DFT results

LDA predicts that hcp tin in P63/mmc has an average volume per atom of 26 A^3/atom. Measurements on Sn (I41/amd) find a volume of 27.05 Å³/atom (diffraction).
r2SCAN+D3(BJ) predicts that palladium niobium selenide (PdNb2Se6) in C2/m (+0.75% biaxial strain in the (100) plane) has an average volume per atom of 22 A^3/atom.
MACE-MPA-0 (machine-learned potential) gives the Ta-Nb-Co-Al compound TaNbCo3Al3 in P4mm (+2% biaxial strain in the (001) plane) an average volume per atom of 14 A^3/atom.
r²SCAN gives WMn2Ge in P4/mmm (+0.75% biaxial strain in the (001) plane) an average volume per atom of 13 A^3/atom.
r²SCAN predicts that Sr3CaMg4O8 in Pm has an average volume per atom of 13 A^3/atom.
r²SCAN predicts that the Pd-In compound PdIn3 in Pmmn has an average volume per atom of 22 A^3/atom.
GGA-PBEsol gives niobium silicide (Nb3Si) in I-4 an average volume per atom of 17 A^3/atom. Experimentally, Nb3Si (Pm-3m) has a volume of 18.79 Å³/atom (diffraction).
r²SCAN gives Ga2AlPAs2 in P3m1 (at 3 GPa) an average volume per atom of 21 A^3/atom.